First-principles data

crystal, space group, system, method, volume [Å³/atom], experiment
trigonal Ge₂HgS₂Te, P-3m1, -, r2SCAN, 22, -
tetragonal BaSn, P4/mmm, -, mBEEF, 36, BaSn (Cmcm): volume = 38.53 Å³/atom (diffraction)
AuGa4Sb, R-3m, -, HSE06, 22, -
orthorhombic LaSmRh₄Si₄, Cmmm, under biaxial strain of -1% in the (010) plane, PBEsol, 17, -
rhombohedral ordered Cd₀.₃₇₅Zn₀.₆₂₅Se₀.₅Te₀.₅, R3m, -1.5% axial strain in the [0001] direction, PBEsol, 27, -
trigonal CsPO₂, P3₁21, -, revM06, 23, -
tetragonal MgSc₂Rh, P4/mmm, -, SCAN, 20, -
tetragonal Nb₂Si₃C₅, I-4m2, under biaxial strain of -2.4% in the (001) plane, PBEsol, 11, -
monoclinic TiPt₃S₈, C2/m, -, r2SCAN+rVV10, 19, -
monoclinic C₆H₆S₆, P2₁/c, +2.4% axial strain in the [010] direction, rVV10, 13, "unstrained C6H6S6 (P21/c): volume = 14.51 Å³/atom (293 K, diffraction)"
NbVReMoB4, Amm2, -0.5% biaxial strain in the (100) plane, PET-OMAD-S (machine-learned potential), 10, -
orthorhombic ZnSi₅, Cmmm, -, r2SCAN, 15, -
monoclinic Ag₂HgSnSTe₃, Cm, -, r2SCAN, 31, -
trigonal ordered InP₀.₅As₀.₃₇₅Sb₀.₁₂₅, P3m1, -, MACE-MPA-0 (machine-learned potential), 29, -
trigonal ordered In₀.₅Sc₀.₅N, P3m1, -, N12, 14, -
orthorhombic ordered PbS₀.₅Te₀.₅, Pmc2₁, -, r2SCAN, 33, -
tetragonal Zr₅In₂Sn, I4/mmm, -, PET-OMat-S (machine-learned potential), 22, -
tetragonal sodium aluminum fluoride, I4/mmm, at 20 gigapascals, MACE-MPA-0 (machine-learned potential), 11, Na3AlF6 (P21/c) at ambient pressure: volume = 11.72 Å³/atom (diffraction)
tetragonal Pt₈Zr, I4/mmm, -, EAM (force field), 16, -
rhombohedral BeCd₆S₇, R3m, -, PBEsol, 23, -
orthorhombic Bi₂SO₆, Cmce, -, TPSS, 12, -
tetragonal FeCo₅Al₄, P4/mmm, -, mBEEF, 11, -
ZrTi7N4, Amm2, -, PET-OMat-S (machine-learned potential), 13, -
monoclinic SiSSe, P2₁/c, -, PET-OMAD-S+D3(BJ) (machine-learned potential), 23, -